Computed values

When monoclinic BiAlSn6O16 (C2/m, no. 12) is calculated with r²SCAN, the volume is 12 Å³/atom.

When orthorhombic Na2LiTi3C3 (Cmcm, no. 63) is calculated with r²SCAN, the volume is 17 Å³/atom.

We ran HSE06 on La7Ti8Sb8O45(BO3) (P3) and found that its volume is 14 Å³/atom.

We ran r²SCAN on monoclinic ScH2I (P2_1/c, no. 14) and found that its volume is 19 Å³/atom.

We ran r²SCAN on trigonal ScZrHgB3 (P-3m1, no. 164) and found that its volume is 13 Å³/atom.

We ran r2SCAN+U on tetragonal BiFeO4 (I4_1md, no. 109) and found that its volume is 12 Å³/atom.

When Ti24Nb2O53 (C2) is calculated with r2SCAN+U, the volume is 11 Å³/atom.

We ran r2SCAN+rVV10 on rutile GeO2 (P42/mnm) and found that its volume is 9 Å³/atom. Experimentally, it has a volume of 9.26 Å³/atom (diffraction).

When calcite-type strontium carbonate is calculated with r2SCAN+U, the volume is 14 Å³/atom. In the lab, SrCO3 (Pnma) shows a volume of 12.76 Å³/atom (diffraction).

When monoclinic CaAg2O4 (C2/c, no. 15) is calculated with r²SCAN, the volume is 15 Å³/atom.

When Ag9Au2Sb (C2/m) is calculated with r²SCAN, the volume is 18 Å³/atom.

We ran r²SCAN on tetragonal BaLaZr3Ru2SnS (P4/nmm, no. 129) and found that its volume is 25 Å³/atom.

We ran r²SCAN on tetragonal FeCoPt2 (I4/mmm, no. 139) and found that its volume is 14 Å³/atom.

We ran PBEsol on rhombohedral HfTi3C4 (R-3m, no. 166) and found that its volume is 10 Å³/atom.

When orthorhombic TiPd2 (Immm, no. 71) is calculated with r²SCAN, the volume is 15 Å³/atom.

We ran r²SCAN on LiTlBaMgCrO4(AsO4)(PO4) (P-3) and found that its volume is 13 Å³/atom.

We ran r²SCAN on Cd3Sb2O6 (P-1) and found that its volume is 16 Å³/atom.

When hexagonal Ta3Sn2C2 (P6_3/mmc, no. 194) is calculated with r²SCAN, the volume is 17 Å³/atom.

We ran r²SCAN on monoclinic Mg31Pd2Zr15O64 (Pm, no. 6) and found that its volume is 13 Å³/atom.

We ran r²SCAN on rhombohedral ScAl7O12 (R-3, no. 148) and found that its volume is 9 Å³/atom.

When tetragonal Nb5Bi2 (I4/mmm, no. 139) is calculated with r²SCAN, the volume is 22 Å³/atom.

We ran r²SCAN on monoclinic CaMnB2O6 (C2/c, no. 15) and found that its volume is 9 Å³/atom.

We ran r²SCAN on tetragonal Ba3SiTeSe4 (I4/mcm, no. 140) and found that its volume is 32 Å³/atom.

We ran r²SCAN on tetragonal Ru4GaAl4Ge (P4mm, no. 99) and found that its volume is 14 Å³/atom.